First-principles data

Within GGA-PBE, Ag₄In [#187] (remark: doubtful: it includes the strain energy of another functional's geometry) is found to have a ΔEf of 0.1 eV per atom.

Within PET-MAD-S 1.6 (machine-learned potential), PbSi11 [Cm] is found to have a ΔEf of 0.1 eV per atom.

HgZnTe₂ [#156] was studied in MACE-MPA-0+D3(BJ) (machine-learned potential), where its ΔEf equals -0.2 eV per atom.

LaYTa₂S₈ [#8] was studied in r2SCAN+rVV10, where its ΔEf equals -1.6 eV per atom.

Hf₄AuCuAl₆ [#12] was studied in GGA-PBEsol, where its ΔEf equals -0.5 eV per atom.

In experiments on As2Se3 (P21/c), the formation enthalpy is -85.9 kJ/mol (at 298 K, by fluorine combustion calorimetry). Within SevenNet-0+D3(BJ) (machine-learned potential), As₂Se₃ [#14] is found to have a ΔEf of -0.1 eV per atom.

Within GGA-PBEsol, RuCoTi₂Si₈ [#10] (remark: doubtful: it includes the strain energy of another functional's geometry) is found to have a ΔEf of -0.4 eV per atom.

Sr₂BiNbS₆ [#123] was studied in GGA-PBE, where its ΔEf equals -1.0 eV per atom.

Within PBE+U, K₈CrO₆ [#185] is found to have a ΔEf of -1.6 eV per atom.

Sr5Rh10Ni4B10 [Fmmm] was studied in GGA-PBE, where its ΔEf equals -0.4 eV per atom.

TaVO₅ [#6] was studied in GGA-PBEsol, where its ΔEf equals -2.5 eV per atom.

KAgPdBr₄ [#47] was studied in LDA, where its ΔEf equals -0.9 eV per atom.

Within LDA, HfSSe [#164] (remark: doubtful: it includes the strain energy of another functional's geometry) is found to have a ΔEf of -1.5 eV per atom.

Within PBE+D3(BJ), AuScCl₄ [#12] is found to have a ΔEf of -1.4 eV per atom.

Cr₂OF₅ [#5] was studied in PBE+U, where its ΔEf equals -2.7 eV per atom.

Within optB88-vdW, AlBNSb [#8] is found to have a ΔEf of -0.2 eV per atom.